Simulation summary

formula & symmetry & method & remark & result & measured \\
\hline
HoFeO3 & Pnma & r²SCAN+U & 4f moments left out & Fe spin moment 3.93 Bohr magnetons & ordered moment 4.6 μB (for Fe, neutron diffraction) \\
LiNiPO4 & Pnma & revPBE+D3 & D3 may have made this false; without LO-TO splitting & top zone-centre optical mode 1084 cm⁻¹ & - \\
CsCl-type TlBr & - & r2SCAN & - & C33 42.2 GPa; C44 8.6 GPa; C66 8.6 GPa & C44 7.56 GPa (cubic, single crystal, 293 K) \\
Hg$_{3}$Tl$_{2}$Se$_{4}$ & #15 & r²SCAN+D4 & - & unit cell dimension a 12.123 angstrom; unit-cell parameter b 6.966 angstrom; length of lattice vector c 13.449 angstrom; lattice parameter β 115.97 degrees & - \\
zincblende BSb & - & optB88-vdW & - & enthalpy of formation 0.4 eV per atom & - \\
pyrite-type NiS$_{2}$ & #205 & r2SCAN & - & polycrystalline shear modulus G 70.4 GPa; E (polycrystalline average) 169 GPa; C11 190 GPa; C12 46.3 GPa; C13 46.3 GPa; C33 190 GPa & - \\
Tl4PbTe3 & I4/mcm & optB86b-vdW & - & unit cell dimension a 8.876 angstrom; length of lattice vector c 13.191 angstrom & a = 8.841 Å (tetragonal) \\
Cu2Sb-type Mn$_{2}$Sb & - & BEEF-vdW & - & volume 18 A^3/atom & volume 18.17 Å³/atom (diffraction) \\
rocksalt LaTe & - & BEEF-vdW & - & K$_{0}$ 52 GPa & bulk modulus 60.6 GPa \\
alpha-BiB$_{3}$O$_{6}$ & - & optB88-vdW & - & enthalpy of formation -2.3 eV per atom & - \\
anatase (TiO$_{2}$) & - & optB86b-vdW & - & volume 11 A^3/atom & volume 11.17 Å³/atom (diffraction) \\
Cr$_{2}$SiO$_{4}$ & #70 & B3LYP & - & calculated smallest direct band-gap energy E$_{g}$,dir 4.18 eV & - \\